| crystal | symmetry | case | experiment | functional | remark | result |
|---|---|---|---|---|---|---|
| Ti5AlSb2 | I4/mcm | pH: 7 | - | a Pourbaix diagram (r2SCAN, with tabulated energies of ions and oxides) | - | ΔG_pbx (pH 7, 0 V) 2.69 eV/atom; fraction of atoms, not counting oxygen and hydrogen, that pass into solution or the gas phase at pH 7 and a potential of 0 V 0.00 %; volume ratio of oxygen-containing solid products to the parent phase at pH 7 and 0 V 1.4 |
| monoclinic YSb3S6 | P2_1/m | - | - | r²SCAN | - | bulk elastic modulus 26 GPa |
| Nd2Fe15Al2 | R-3m | - | - | r2SCAN+DMFT at 600 K with a fixed double counting, paramagnetic | 4f levels left out; 4f moments left out | DMFT bandgap Eg in the PM phase 0.0 eV; largest equal-time local moment ⟨m_z²⟩^(1/2) from dynamical mean-field theory (DMFT) 2.23 μB; largest long-time local moment (z component, paramagnetic DMFT) 1.48 μB |
| monoclinic phosphorus | C2/m | - | P (red): bulk modulus = 10.9 GPa (298 K) | r2SCAN+rVV10 | - | bulk elastic modulus 9 GPa |
| hexagonal intermetallic MnOs3 | P6_3/mmc | - | - | r²SCAN | - | maximum on-site magnetic moment 2.61 μB; magnetic polarization J 0.24 T; modulus of the electron spin polarization P(EF) 41 %; energy gain of the FM state over the most stable alternative spin configuration 28 meV per magnetic atom |
| tetragonal intermetallic Sc4FeAl3 | P4/mmm | (104)-oriented surface | - | r²SCAN | - | E_vac − EF 3.79 eV |
| hexagonal yttrium palladium bismuthide | P6_3/mmc | no spin | - | r²SCAN | - | volume 24.1 Å^3/atom |
| monoclinic MnSc2Se2S2 | Cm | (30-1)-oriented surface | - | r²SCAN | - | surface formation energy 0.53 J/m² |
| tetragonal ordered ZnSe0.5S0.5 | P-4m2 | - | - | HSE | - | theoretical Eg (direct) 2.68 eV; ρ_calc 4.67 g/cc; decomposition energy (negative if stable) 11 meV/atom |
| cubic magnesium silicide | Fm-3m | (111)-oriented surface | - | r²SCAN | - | surface formation energy 0.67 J/m² |
| BaPt2As2 | P-1 | no spin | - | r²SCAN | - | ρ_calc 10.33 g/cc; cohesion energy 4.69 eV/atom; N(EF) 0.435 per eV per atom |
| rhombohedral lithium silver fluoride (Li4AgF5) | R-3m | - | - | HSE | - | theoretical Eg (direct) 4.42 eV |
| SrBiMn2O6 | I4mm | - | - | r²SCAN | - | maximum on-site magnetic moment 2.95 μB; magnetic polarization J 0.70 T; modulus of the electron spin polarization P(EF) 100 %; energy gain of the FM state over the most stable alternative spin configuration 38 meV per magnetic atom |
| trigonal rubidium lithium ruthenium hydride (Rb2LiRuH6) | P-3m1 | - | - | r²SCAN | - | volume 15.6 Å^3/atom |
| tetragonal niobium oxide (Nb4O5) | I4/m | - | Nb4O5 (P42/nmc): volume = 11.83 Å³/atom (diffraction) | r²SCAN | - | volume 11.0 Å^3/atom |
| MnIr2Al4 | R-3m | - | - | r²SCAN | - | maximum on-site magnetic moment 3.51 μB; magnetic polarization J 0.37 T; modulus of the electron spin polarization P(EF) 29 %; energy gain of the FM state over the most stable alternative spin configuration 10 meV per magnetic atom |
| trigonal titanium chromium germanide (Ti4CrGe3) | P-31m | double counting: fixed, bands: r2scan, kelvin: 600 | - | r2SCAN+DMFT at 600 K with a fixed double counting | - | magnetic-ion contribution to the states at the poorer edge of the DMFT gap (0 if there is no gap or a wide band sets it) 0.00 % |
| triclinic lanthanum magnesium molybdenum oxide (La4MgMo2O12) | P-1 | - | - | r2SCAN+U | - | shear elastic modulus 53 GPa; E-modulus 137 GPa |
| orthorhombic CdZn4Se4S | Imm2 | - | - | r²SCAN | - | shear elastic modulus 27 GPa; E-modulus 71 GPa |
| PbSb2O6-type strontium metaantimonate | - | - | - | r2SCANh | - | magnetization M 0.00 μB per atom |
| tetragonal Al2CS | I-42d | (101)-oriented surface | - | r²SCAN | may be polar | surface formation energy 1.83 J/m² |
| monoclinic Sr2P2Se6 | P2_1/c | - | - | HSE | - | magnetization M 0.00 μB per atom |
| orthorhombic iron nickel boride (Fe2NiB) | Pnma | (021)-oriented surface | - | r²SCAN | - | E_vac − EF 4.65 eV |
| orthorhombic CaVO3 | Pnma | - | - | r2SCAN+U | - | enthalpy of formation -2.94 eV/atom |
| CoAlSi | P21/m | - | - | r²SCAN | - | shear elastic modulus 88 GPa; E-modulus 222 GPa |
| FeCo3Al2 | P-3m1 | - | - | r²SCAN | - | ρ_calc 7.02 g/cc; decomposition energy (negative if stable) 26 meV/atom; cohesion energy 4.75 eV/atom; N(EF) 0.34 per eV per atom |
| orthorhombic lead scandium antimonate | Imm2 | - | - | HSE | - | theoretical Eg (direct) 4.12 eV |
| alpha-stannous pyrophosphate | P2_1/c | - | Sn2P2O7 (P-1): volume = 15.19 Å³/atom (293 K, diffraction) | r²SCAN | - | volume 15.5 Å^3/atom |
| ScTi2Co3 | P4/mmm | - | - | GGA-PBEsol | - | enthalpy of formation -0.41 eV/atom |
| perovskite manganese metagermanate | - | - | - | r²SCAN | - | theoretical bandgap 1.34 eV |
| Y3HfN4 | C2/m | (101) surface | - | r²SCAN | - | E_vac − EF 1.71 eV |
| Sr2YCu2GaO7 | Ima2 | (100) surface | - | r²SCAN | may be polar | surface formation energy 1.32 J/m² |